ZrSe3 (P21/m) by r2SCAN+rVV10 -> crystal density 5.66 g/cm3, E_compound − E_competing phases -62 meV atom⁻¹, atomization energy per atom 4.76 eV per atom
CaNiAs2O7 (P21/c) by Boltzmann equation in the hybrid HSE06 (remark: without scattering by spins) -> ratio of maximum to minimum directional lattice thermal conductivity at 300 K from the Boltzmann transport equation with HSE06 1.35, smallest eigenvalue of κ_lat (HSE06, phonon BTE, T = 300 K) 1.76 W/mK, average lattice thermal conductivity at 300 K (HSE06) 2.02 W/mK
TaNbO2N2 (C2/m) by r²SCAN (remark: without LO-TO splitting) -> maximum zone-center phonon frequency (no LO-TO splitting) 953 cm-1
triclinic NdBO3 by r²SCAN -> κL along a at 300 K (BTE, r2SCAN) 2.94 W/mK, κph(300 K) parallel to b from the Peierls–Boltzmann equation at the r²SCAN level 2.78 W/mK, lattice thermal conductivity κL in the c direction at 300 K from the phonon BTE with the r2SCAN functional 3.02 W/mK, phonon mean-free-path at a normalised accumulated thermal conductivity of 0.5 at 300 K (Peierls–Boltzmann equation, r²SCAN) 17.6 nm, direction-averaged phonon thermal conductivity of the isotopically pure crystal at 300 K from the Boltzmann transport equation with r2SCAN 2.75 W/mK, 4-phonon to total scattering rate ratio for heat-carrying modes (phonon BTE, r2SCAN, 300 K) 14.1 %
Ca2Pd3O8 (C2/m) by r2SCAN+rVV10 -> V/N 12.6 Å³/atom
ZrAsTe (Immm) by Boltzmann equation in r2SCAN+rVV10 -> average frequency-normalised phonon broadening at 300 K from r2SCAN including dispersion interactions 0.6 %
Rh3P2 (P-4m2) by LDA -> calculated band gap 0.00 eV
SrAlGe (P-6m2) by r²SCAN -> rms group velocity of electrons at the Fermi energy 6.39 10⁵ m/s, ħω_p,a 4.36 eV, b-axis plasma frequency 4.36 eV, c-axis plasma frequency 3.40 eV
Sm2Ga2Te (R-3m) by rev-vdW-DF2 -> crystal density 7.49 g/cm3, E_compound − E_competing phases -61 meV atom⁻¹, total density of states (TDOS) at EF 0.21 per eV per atom
rocksaline MgMoN2 by HSE06 -> V/N 9.5 Å³/atom [experiment: volume 9.68 Å³/atom (298 K, diffraction)]
B20 RuSi by full matrix elements in PBEsol, on HSE06's bands -> μe from full e–ph matrix elements 9 cm²/Vs
Ba3BiRuIrO9 (Cc) by time-dependent r2SCAN -> main EELS peak energy (TDDFT) 27.3 eV
Zr10Al3Sb3 (P-62m) by r²SCAN -> formation energy from the elements -0.65 eV per atom
Ta2Mo2C3 (C2/m), (31-1) surface by r²SCAN -> WF 3.89 eV
Pb2Bi2Se5 (P-3m1) by r²SCAN -> r2SCAN electron-phonon coupling constant λ at a doping of 0.05 electrons per atom 0.45, ω_log (r2SCAN, electron doping of 0.05 e/atom) 6.9 meV, superconducting Tc from an anisotropic r2SCAN calculation with 0.05 extra electrons/atom 0.5 K, r2SCAN superconducting transition temperature at a doping of 0.05 electrons per atom 0.5 K
PbZn2SiN4 (Pmn21) by HSE06 -> net spin moment 0.00 Bohr magnetons per atom